First-principles data

Formula, Space group, System, experiment, Functional, Remark, Result
MgSc₂GeO₆, "R3, No. 146", "Zr at the Sc position (site 1 of 2), 1 out of 14", -, r²SCAN+rVV10, -, total magnetic moment per cell 0.987 μ_B; largest local spin magnetic moment μ_spin 0.290 μ_B
Fe₃Pd₂Ni₂, "P-1, No. 2", -, -, r²SCAN, -, density of states N(E) averaged over approximately EF ± 0.4 eV 0.757 states/eV per atom; DOS spin polarization near EF -65.72 %; largest local spin magnetic moment μ_spin 3.149 μ_B
Zr₃FeCu, "C2/m, No. 12", "(100) facet, 7.8 Å thin film", -, LDA, -, workfunction 3.21 eV
SrAu₂In, "P6₃/mmc, No. 194", "neutral H in an interstitial position, 32-atom simulation cell, with respect to the elemental phases", -, LDA, doubtful: it includes the strain energy of another functional's geometry, formation enthalpy -0.65 eV
Rh₄ScSn₇, "Imma, No. 74", pair in the middle configuration, -, GGA-PBEsol, -, density of states N(E) averaged over approximately EF ± 0.4 eV 0.439 states/eV per atom; energy of the pair relative to the two isolated defects 0.252 eV
Hf4Zr2AlAs2, Amm2, -, -, GGA-PBEsol, -, formation energy from the elements -0.67 eV/atom
NbPdSi, "Pnma, No. 62", -, "a = 6.43, b = 3.767, c = 7.444 Å (Guinier powder X-ray diffraction, on the paper's own axes)", r²SCAN, -, lattice parameter along the a axis 6.465 angstrom; cell parameter along the b axis 3.749 angstrom; c-axis length 7.458 angstrom
Co5Ni, P-62m, -, -, BEEF-vdW, -, density of states N(E) averaged over approximately EF ± 0.2 eV 0.862 states/eV per atom; DOS spin polarization near EF -67.94 %; largest local spin magnetic moment μ_spin 1.636 μ_B
KPrS₂, "R-3m, No. 166", "(11-20) facet, 4.1 Å thin film", -, HSEsol, doubtful: this k-mesh is coarse for a metal, ionization potential (IP) 5.47 eV
Rh₅Cu, "C2/m, No. 12", "(110) facet, 10.2 Å thin film", -, r²SCAN, -, average nearest-neighbour interatomic distance 2.577 angstrom; distance between the top and bottom atomic planes of the slab 8.879 angstrom; minimum interatomic distance 2.531 angstrom
Ti2Ni3Cu3, R32, -, -, HISS, -, density of states N(E) averaged over approximately EF ± 0.4 eV 0.305 states/eV per atom
In₃Ga₂P₅, "C2, No. 5", "neutral vacancy on the In sublattice (site 2 of 2), 30-atom host supercell", -, r²SCAN-L, "doubtful: the moment doesn't fit the electron count, so bands are partly filled on this k-mesh", total magnetic moment per cell 2.789 μ_B; largest local spin magnetic moment μ_spin 0.309 μ_B
Nb₅Cr, "Cmmm, No. 65", -, -, MACE-MPA-0 (machine-learned potential), -, arithmetic mean of the Voigt and Reuss shear moduli 29.21 GPa; isotropic Young's modulus in the Voigt–Reuss–Hill (VRH) scheme 83.27 GPa; Poisson's ratio νH in the Hill approximation 0.425
LaScAl₄, "F-43m, No. 216", "Zr at the Sc position, 1 out of 4", -, HSE, doubtful: it includes the strain energy of another functional's geometry, energy of substitution -0.03 eV
Zr₂RhNi₆, "C2/m, No. 12", "(001) facet, 6.0 Å thin film", -, r²SCAN, -, average nearest-neighbour interatomic distance 2.479 angstrom; distance between the top and bottom atomic planes of the slab 4.076 angstrom; minimum interatomic distance 2.314 angstrom
Ti3Ta2NbRu6, I4mm, "neutral Ru vacancy (site 1 of 3), 24-atom cell", -, r²SCAN, -, density of states N(E) averaged over approximately EF ± 0.4 eV 0.694 states/eV per atom
NaLiH₂S₂, "C2, No. 5", "I at the S position, 1 out of 8", -, GGA-PBEsol, doubtful, total magnetic moment per cell 0.333 μ_B
BaZnIn₄, "Cmcm, No. 63", -, -, r²SCAN, -, volume 27.0 Å³/atom
A15 Ti₃Pt, -, "Au at the Pt position, 1 out of 8", -, r²SCAN, -, energy of substitution 1.18 eV
Bi₂Sb₄SeTe₈, "P3m1, No. 156", "neutral Sb-on-Te antisite defect (site 3 of 8), 45-atom simulation cell, with respect to the elemental phases", -, r²SCAN+D3(BJ), -, formation enthalpy 1.05 eV
SrMnSn, "P4/nmm, No. 129", "neutral vacancy on the Sn sublattice, 24-atom host supercell", -, r²SCAN, doubtful, total magnetic moment per cell 0.000 μ_B
TiSnTaS₆, "Cm, No. 8", -, -, r²SCAN+D3(BJ), -, lattice parameter along the a axis 13.16 angstrom; cell parameter along the b axis 3.479 angstrom; c-axis length 8.465 angstrom
SrTiSn₃, "P6₃/mmc, No. 194", -, -, SevenNet-l3i5 (machine-learned potential), -, formation energy from the elements -0.40 eV/atom
NaAg₂Cl₃, "I4/mmm, No. 139", "Se at the Cl position (next to 5 Ag and 1 Na), 1 out of 15", -, GGA-PBEsol, -, energy of substitution 1.38 eV
Fe₄Ir, -, "(110) slab, around 9 Å thick, {310} surface in the parent cubic setting", -, HSE, -, density of states N(E) averaged over approximately EF ± 0.2 eV 0.309 states/eV per atom; DOS spin polarization near EF -29.67 %; largest local spin magnetic moment μ_spin 3.368 μ_B
Mo₄ReS₈Se₂, "Cm, No. 8", -, -, HSE06+D3(BJ), doubtful: it includes the strain energy of another functional's geometry, formation energy from the elements -0.86 eV/atom
Sr₃SiO₅, "P4/ncc, No. 130", "In at the Sr position (6-fold site), 1 out of 12", -, DD-RSH-CAM, -, calculated energy separation between the highest filled and lowest empty states 2.817 eV; total magnetic moment per cell 1 μ_B; largest local spin magnetic moment μ_spin 0.186 μ_B
IrCuZnGa, -, "(100) film, about 10 Å thick", -, GGA-PBEsol, -, calculated Eg 0.00 eV
Mg₄La₂RhAg, "Amm2, No. 38", "neutral interstitial Ag, 32-atom simulation cell, with respect to the elemental phases", -, SevenNet-0 (machine-learned potential), doubtful: a label or description may not fit the structure that was computed, formation enthalpy 0.84 eV
Al₅P₃AsSb, "R3m, No. 160", "(11-20) facet, 8.0 Å thin film", -, r²SCAN, -, ionization potential (IP) 5.40 eV
Cd₄HgTe₅, "Cm, No. 8", "neutral vacancy on the Te sublattice (site 4 of 5), 30-atom simulation cell, with respect to the elemental phases", -, PET-OMat-S (machine-learned potential), -, formation enthalpy 1.58 eV
Sr₂Rh₂Ga₃, "C2/m, No. 12", "Co at the Rh position, 1 out of 8", -, PET-OMat-S (machine-learned potential), -, energy of substitution 1.25 eV